Computed values

[DFT (r2SCAN)] Mg2YAu2 (I4/mmm), Cu substituting for Au, 1 in 10: unit cell dimension a = 4.092 Å, unit-cell edge length c = 12.63 Å, average distance from the impurity site to the 5 nearest atoms = 2.677 Å, atomic volume change ΔΩ/Ω_0 = -0.801 %
[r2SCAN+rVV10] MoSTe (P-6m2, No. 187), Se_S, 1 in 8: unit cell dimension a = 3.355 Å, unit-cell edge length c = 13.38 Å, average distance from the impurity site to the 3 nearest atoms = 2.566 Å, atomic volume change ΔΩ/Ω_0 = 0.894 %
[DFT (r2SCAN)] ZrCu2Ga (P63/mmc, No. 194), Hf_Zr, 1 in 8: unit cell dimension a = 4.162 Å, unit-cell edge length c = 8.044 Å, average distance from the impurity site to the 8 nearest atoms = 2.712 Å, atomic volume change ΔΩ/Ω_0 = -0.232 %
[DFT (r2SCAN)] SrTiO3 (Imma, No. 74), Ta_Ti, 1 in 6: unit cell dimension a = 5.559 Å, b-axis lattice constant = 7.847 Å, unit-cell edge length c = 5.565 Å, average distance from the impurity site to the 6 nearest atoms = 1.973 Å, atomic volume change ΔΩ/Ω_0 = 1.839 %
[DFT (PBEsol)] Rh3Co4 (I4/mmm, No. 139), Ni_Co (site 2 of 2), 1 in 20: unit cell dimension a = 2.604 Å, unit-cell edge length c = 24.55 Å, average distance from the impurity site to the 12 nearest atoms = 2.538 Å, atomic volume change ΔΩ/Ω_0 = 0.034 %
[DFT (r2SCAN)] Ga3AlAsSb3 (P1, No. 1), Te_Sb (site 2 of 3), 1 in 12: unit cell dimension a = 4.288 Å, b-axis lattice constant = 7.394 Å, unit-cell edge length c = 7.428 Å, average distance from the impurity site to the 4 nearest atoms = 2.772 Å, atomic volume change ΔΩ/Ω_0 = 1.115 %
[DFT (r2SCAN)] Ti3Ru8Al5 (I4mm, No. 107), Ge_Al (site 1 of 5), 1 in 10: unit cell dimension a = 4.259 Å, unit-cell edge length c = 24.15 Å, average distance from the impurity site to the 8 nearest atoms = 2.602 Å, atomic volume change ΔΩ/Ω_0 = -0.036 %
[DFT (r2SCAN)] AlB2-type ZrB2, Fe_Zr, 1 in 8: unit cell dimension a = 3.141 Å, unit-cell edge length c = 3.544 Å, average distance from the impurity site to the 12 nearest atoms = 2.515 Å, atomic volume change ΔΩ/Ω_0 = -1.869 %
[DFT (r2SCAN)] W2Co3Ni3 (R32, No. 155): unit cell dimension a = 6.698 Å, unit-cell edge length c = 7.181 Å, ρ = 12.87 g/cm3, avg. NN distance r_NN = 2.345 Å, shortest interatomic contact = 2.294 Å
[DFT (r2SCAN)] Mg2ZrRh (F-43m, No. 216), In_Mg (next to 4 Mg and 4 Zr), 1 in 16: unit cell dimension a = 6.616 Å, average distance from the impurity site to the 8 nearest atoms = 2.893 Å, atomic volume change ΔΩ/Ω_0 = 0.354 %
[DFT (r2SCAN)] Mn2CoGe (F-43m, No. 216) (remark: doubtful: the run may have ended in a false, metastable or unconverged electronic or spin state): unit cell dimension a = 5.949 Å; vs experiment: a = 5.8 Å (polycrystal, powder XRD)
[DFT (r2SCAN)] Cd4STe3 (Amm2), As substituting for S, 1 in 4: unit cell dimension a = 4.517 Å, b-axis lattice constant = 8.976 Å, unit-cell edge length c = 12.90 Å, average distance from the impurity site to the 4 nearest atoms = 2.620 Å, atomic volume change ΔΩ/Ω_0 = 0.354 %
[rev-vdW-DF2] Ge2SSe (Pmc21): unit cell dimension a = 3.786 Å, b-axis lattice constant = 4.352 Å, unit-cell edge length c = 10.78 Å, ρ = 4.793 g/cm3, avg. NN distance r_NN = 2.487 Å, mean interlayer distance = 5.388 Å
[DFT (r2SCAN)] Cu5Si2S7 (P1, No. 1), Ag_Cu (site 3 of 3), 1 in 10: unit cell dimension a = 5.315 Å, b-axis lattice constant = 6.391 Å, unit-cell edge length c = 8.163 Å, average distance from the impurity site to the 4 nearest atoms = 2.482 Å, atomic volume change ΔΩ/Ω_0 = 2.191 %
[DFT (r2SCAN)] Cs2LiAlCl6 (Fm-3m, No. 225), Si_Al, 1 in 4: unit cell dimension a = 10.10 Å, average distance from the impurity site to the 6 nearest atoms = 2.404 Å, atomic volume change ΔΩ/Ω_0 = 0.498 %
[hybrid DFT (HSE06)] GaP (P42/mnm, No. 136): unit cell dimension a = 6.666 Å, unit-cell edge length c = 3.862 Å, ρ = 3.897 g/cm3, avg. NN distance r_NN = 2.346 Å, shortest interatomic contact = 2.346 Å; vs experiment: GaP (F-43m): density 4.13 g/cm³ (theoretical density)
[DFT (r2SCAN)] Li2ZnGeS4 (Pc, No. 7): unit cell dimension a = 6.248 Å, b-axis lattice constant = 6.542 Å, unit-cell edge length c = 10.02 Å
[DFT (r2SCAN)] Y2MnNiO6 (C2/m, No. 12): unit cell dimension a = 9.259 Å, b-axis lattice constant = 5.281 Å, unit-cell edge length c = 5.363 Å
[hybrid DFT (HSE06)] Zn2Si3O8 (C2/m, No. 12), Ga_Zn, 1 in 6: unit cell dimension a = 12.46 Å, b-axis lattice constant = 2.744 Å, unit-cell edge length c = 9.138 Å, average distance from the impurity site to the 4 nearest atoms = 2.016 Å, atomic volume change ΔΩ/Ω_0 = 1.292 %
[DFT (r2SCAN)] Au3O4 (P21/c): unit cell dimension a = 3.932 Å, b-axis lattice constant = 9.100 Å, unit-cell edge length c = 5.695 Å
[DFT (r2SCAN)] InGa4AsSb4 (Cm, No. 8): unit cell dimension a = 7.506 Å, b-axis lattice constant = 21.59 Å, unit-cell edge length c = 4.345 Å
[DFT (r2SCAN)] Sc3PtGa5 (P-62m, No. 189): unit cell dimension a = 6.646 Å, unit-cell edge length c = 4.094 Å
[DFT (PBEsol)] TiRh3, (111) film, about 13 Å thick: unit cell dimension a = 5.373 Å, avg. NN distance r_NN = 2.602 Å, distance between the outermost atomic planes = 10.88 Å
[DFT (r2SCAN)] CdZn3S3Se (Pmm2, No. 25): unit cell dimension a = 3.931 Å, b-axis lattice constant = 3.931 Å, unit-cell edge length c = 11.24 Å
[DFT (PBEsol)] In2Ga2P3As, thin (11-20)-oriented layer, about 10 Å thick (on the ordered crystal's own axes): unit cell dimension a = 6.963 Å, b-axis lattice constant = 13.34 Å, avg. NN distance r_NN = 2.421 Å, distance between the outermost atomic planes = 9.003 Å
[hybrid DFT (HSE06)] KInSbH (R3m, No. 160): unit cell dimension a = 4.568 Å, unit-cell edge length c = 19.55 Å, ρ = 3.900 g/cm3, avg. NN distance r_NN = 2.332 Å, shortest interatomic contact = 1.825 Å
[r2SCAN+D3(BJ)] ZrTe2 (P63mc, No. 186), Y_Zr, 12.5% Y: unit cell dimension a = 4.025 Å, unit-cell edge length c = 13.60 Å, average distance from the impurity site to the 6 nearest atoms = 3.005 Å, atomic volume change ΔΩ/Ω_0 = 0.984 %
[DFT (r2SCAN)] Ti3AlC (R-3m, No. 166), Br_C, 1 in 7: unit cell dimension a = 5.979 Å, unit-cell edge length c = 7.336 Å, average distance from the impurity site to the 6 nearest atoms = 2.344 Å, atomic volume change ΔΩ/Ω_0 = 4.624 %
[DFT (r2SCAN)] Au3Cu (C2/m, No. 12): unit cell dimension a = 5.670 Å, b-axis lattice constant = 5.659 Å, unit-cell edge length c = 8.545 Å
[hybrid DFT (HSE06)] benitoite-type BaSi4O9, Rh_Si (4-fold site), 1 in 8: unit cell dimension a = 6.480 Å, unit-cell edge length c = 9.445 Å, average distance from the impurity site to the 4 nearest atoms = 1.905 Å, atomic volume change ΔΩ/Ω_0 = 2.057 %
[DFT (r2SCAN)] La2Ni2Zn (Immm, No. 71): unit cell dimension a = 4.402 Å, b-axis lattice constant = 5.480 Å, unit-cell edge length c = 8.430 Å, ρ = 7.522 g/cm3, avg. NN distance r_NN = 2.710 Å, shortest interatomic contact = 2.587 Å; vs experiment: a = 4.381, b = 5.459, c = 8.605 Å (single crystal, single-crystal diffraction, on the paper's own axes)
[DFT (r2SCAN)] Li3IrO4 (P-1, No. 2): unit cell dimension a = 3.057 Å, b-axis lattice constant = 4.987 Å, unit-cell edge length c = 5.058 Å